Computed values

## Ti2Rh2GaAl (P-6m2)
hybrid DFT (HSE06) results
wavenumber of the lowest-lying optical phonon at the Brillouin zone centre (negative if imaginary): 55.33 cm^-1

## Y2Co4Si3P (P4mm), -1% uniaxial strain along [110]
DFT (r2SCAN) results
mean lateral strain ε_lat: 0.245 %

## Cs2MgGeS4 (I-42m)
BLYP+D3 results
remark: without LO-TO splitting
highest Γ-point phonon frequency: 356 cm^-1

## AgCuCl6 (P312)
PBEsol+DMFT results
largest long-lived d-shell local moment in the paramagnetic state: 0.000 Bohr magnetons
max. d-shell μ_inst: 0.292 Bohr magnetons

## Sr2Pt4AgSb3 (P-4m2), -4.5% uniaxial strain along [001]
DFT (r2SCAN) results
mean lateral strain ε_lat: 2.056 %

## LuSnO (P4/nmm)
MACE-MPA-0 (machine-learned potential) results
remark: without LO-TO splitting
highest Γ-point phonon frequency: 442 cm^-1

## CaPb2Te3 (Immm), -1% uniaxial strain along [010]
DFT (r2SCAN) results
cell length a: 4.595 Å
unit cell dimension b: 6.428 Å
unit-cell parameter c: 13.82 Å
density: 6.810 g/cm^3
average nearest-neighbor distance: 3.214 Å
minimum distance from Ca to its nearest neighbors: 3.214 Å

## NaCl3 (R-3m)
DSH results
computed lowest direct band-gap energy E_dir: 5.546 eV

## CsHBr2 (I4/mcm)
hybrid DFT (HSE06) results
effective mass of electrons: 0.37 m_0

## Cs2TeCl4Br2 (I4/mmm)
OFR2 results
heat of formation: -1.4 eV atom⁻¹

## HgI (I4/mmm), at 1 GPa
rev-vdW-DF2 results
hole effective mass mh* harmonically averaged over directions: 0.418 m_0

## YSeF (P6_3/mmc)
SevenNet-0 (machine-learned potential) results
heat of formation: -2.8 eV atom⁻¹

## V6MnCo (Cmmm), +1.5% biaxial strain in the (010) plane, other dimensions held
hybrid DFT (HSE06) results
D(E) averaged from about 0.4 eV below to about 0.4 eV above EF: 0.678 states/eV per atom
E_strained − E_unstrained: 9.386 meV per atom
average in-plane stress (tensile positive): 7.962 GPa

## Ga4Al3As7 (R3), at 6 GPa
DFT (r2SCAN) results
effective mass of electrons: 0.34 m_0

## HfZr2NbSe8 (I4/mmm)
MACE-MPA-0 (machine-learned potential) results
mean atomic volume: 23 Å³ per atom

## N (Immm)
DFT-LDA results
remark: doubtful: it relaxed to a cell whose proportions differ from the given one's by over 8%
computed lowest direct band-gap energy E_dir: 7.030 eV
measured: N2 (Pa-3): optical gap = 8.5 eV (film, 6 K, VUV absorption)

## Nb8Ni3Ru (C2/m)
HISS+SOC results
remark: doubtful: it relaxed to a cell whose proportions differ from the given one's by over 8%
D(E) averaged from about 0.4 eV below to about 0.4 eV above EF: 0.670 states/eV per atom

## RuFe3Al4 (P4/mmm)
DFT-LDA results
magnetic moment per atom: 0.3 μ_B/atom

## Ir2SnB2 (I4/mmm)
OFR2 results
heat of formation: -0.1 eV atom⁻¹

## SiC (P3m1), +1% biaxial strain in the (11-20) plane
r2SCAN50 results
computed lowest direct band-gap energy E_dir: 6.554 eV
measured: unstrained SiC (cubic, F-43m): smallest direct gap = 6.0 eV (300 K)

## PdTaF6 (Fm-3m)
r2SCAN+rVV10 results
D(E) averaged from about 0.2 eV below to about 0.2 eV above EF: 1.080 states/eV per atom

## tetragonal LaVO4, +2% uniaxial strain along [100]
DFT (r2SCAN) results
E_strained − E_unstrained: 2.927 meV per atom
applied uniaxial stress (σ > 0 for tension): 3.200 GPa

## Sc5Si4 (C2/m)
hybrid DFT (HSE06) results
heat of formation: -0.8 eV atom⁻¹

## ZrPdSi (Pnma), +1.5% biaxial strain in the (001) plane
PET-MAD-S 1.6 (machine-learned potential) results
E_strained − E_unstrained: 6.301 meV per atom
average in-plane stress (tensile positive): 4.015 GPa